Simulation summary

Compound; Symmetry; System; Method; Remark; Result; expt.
NiPtAg6Cu8; Pm; -2.4% biaxial strain in the (010) plane; PBEsol; -; "density of states within about 0.4 eV of the Fermi level 0.386 states/eV per atom; mean in-plane stress, positive in tension -5.219 GPa"; -
beta-CuBr; P6_3mc; -; GW (G0W0 from PBEsol); -; calculated band gap 1.28 eV; CuBr (zincblende, F-43m): band gap 3.07 eV (4 K, two-photon absorption)
Ca3CS; Pm-3m; -; PBEsol+D3(BJ); -; formation energy -0.62 eV per atom; -
AuAgSc2; Fm-3m; -; PBEsol; -; "density of states within about 0.2 eV of the Fermi level 0.790 states/eV per atom; mean Fermi velocity 4.099 10⁵ m/s; shear modulus (Hill average) 37.65 GPa; Young's modulus (Hill average) 100.9 GPa; elastic constant C11 135.2 GPa; elastic constant C12 89.89 GPa"; -
CdSn2ZnO4; P4mm; using the MgSn2ZnO4 cell parameters; AM05; -; calculated band gap 0.89 eV; -
CdI2-type MgBr2; P-3m1; -; PBE+D3; -; volume 27.0 Å³ per atom; -
Os3NiSb3As5; Pm; -3% biaxial strain in the (001) plane; r²SCAN; -; calculated band gap 0.00 eV; -
TiMoSe3Te; P3m1; on the lattice of WMoSe3Te; LDA; -; density of states within about 0.2 eV of the Fermi level 0.323 states/eV per atom; -
SnPtS4; P3m1; uniaxially strained by -2.4% along [11-20]; PET-OMat-S+D3(BJ) (machine-learned potential); -; volume 20.0 Å³ per atom; -
Pb2FeNbO6; P4/mmm; uniaxially strained by -2% along [001]; SevenNet-0 (machine-learned potential); not the ground state; "energy relative to the unstrained cell 2.896 meV/atom; uniaxial stress, positive in tension -3.569 GPa"; -
SiC; P-6m2; -; PET-OMAD-S (machine-learned potential); -; formation energy 1.03 eV per atom; SiC (phase not stated): formation enthalpy -15 kcal/mol (298 K)
Ru5Ni3; Im-3m; -; SevenNet-l3i5 (machine-learned potential); -; formation energy 0.24 eV per atom; -
LaFe3Sn2; P6/mmm; +1.6% (0001) biaxial strain; r²SCAN; -; "density of states within about 0.2 eV of the Fermi level 0.688 states/eV per atom; spin polarisation near the Fermi level -5.92 %; largest spin moment on one atom 2.813 μB"; -
FeSi-type RhSn; -; uniaxially strained by -0.5% along [110]; PBEsol; doubtful: the pseudopotential, basis or grid may have caused an error; volume 17.8 Å³ per atom; unstrained RhSn (P213): volume 16.90 Å³/atom (diffraction)
YCu4Al8; I4/mmm; +3% biaxial strain in (001), no Poisson relaxation; PBEsol; -; "density of states within about 0.4 eV of the Fermi level 0.293 states/eV per atom; energy relative to the unstrained cell 20.07 meV/atom; mean in-plane stress, positive in tension 6.843 GPa"; -
Ru2GaP; P2_1; [001] axis strained by -3%, remaining dimensions unchanged; r²SCANh; doubtful: the step to a band edge, which was taken from another method's bands, may not hold here; calculated band gap 0.53 eV; -
Cd3Hg2Te5; R3m; -; PBE; -; "shear modulus (Hill average) 12.60 GPa; Young's modulus (Hill average) 33.72 GPa; elastic constant C11 55.23 GPa; elastic constant C12 26.54 GPa; elastic constant C13 22.61 GPa; elastic constant C33 57.94 GPa"; -
Ti6CoCu; P-6m2; -; PBE; -; formation energy 0.00 eV per atom; -
Ta2InSnS4; P-6m2; -; PET-MAD-S 1.6 (machine-learned potential); -; formation energy -1.00 eV per atom; -
In2PbP2; Cmcm; uniaxially strained by -1.6% along [100]; PBEsol; -; "lattice constant a 3.173 Å; lattice constant b 13.33 Å; lattice constant c 11.34 Å; density 6.909 g/cm³; mean distance to the nearest neighbour 2.568 Å; shortest distance from In to its first shell of neighbours 2.640 Å"; -
Ba2ZrFeO6; Fm-3m; -; PBE; doubtful; "density of states within about 0.2 eV of the Fermi level 0.222 states/eV per atom; spin polarisation near the Fermi level 55.57 %"; -
CrMnTe2; P-3m1; on the lattice of CrFeTe2; PBEsol; -; calculated band gap 0.00 eV; -
TaTiN2; Cm; ordered, space group Imm2, 62% unlike pairs; LDA; -; density of states within about 0.4 eV of the Fermi level 0.576 states/eV per atom; -
CoAl2; P-3m1; -; SevenNet-0 (machine-learned potential); without LO-TO splitting; highest zone-center phonon 352 cm⁻¹; -
ordered GaP0.5Sb0.5; P3m1; -; PET-OMAD-S (machine-learned potential); -; bulk modulus 61 GPa; -
MnCo3Ni; R3m; -; PET-OMat-S (machine-learned potential); -; formation energy 0.04 eV per atom; -
ZrWMo2N4; P-3m1; -; PBE; -; formation energy -0.62 eV per atom; -
HGaO2; Pmn2_1; using the HAlO2 cell parameters; PET-OMAD-S (machine-learned potential); doubtful; bulk modulus 301 GPa; -
LaScNb2O8; I-4; -; SevenNet-l3i5+D3(BJ) (machine-learned potential); -; volume 12.6 Å³ per atom; -
Zr4CoAg; I422; -; MACE-MPA-0 (machine-learned potential); -; bulk modulus 113 GPa; -
siderite (FeCO3); R-3c; -; PBE; not the ground state; largest spin moment on one atom 3.568 μB; ordered moment 5 μB (calcite type, for Fe, neutron diffraction)
Pb2ScNbO6; Amm2; uniaxially strained by +1% along [100]; PBEsol; -; calculated smallest direct gap 2.692 eV; unstrained Pb2ScNbO6 (alloy, Pm-3m): band gap 3.2 eV (optical absorption edge)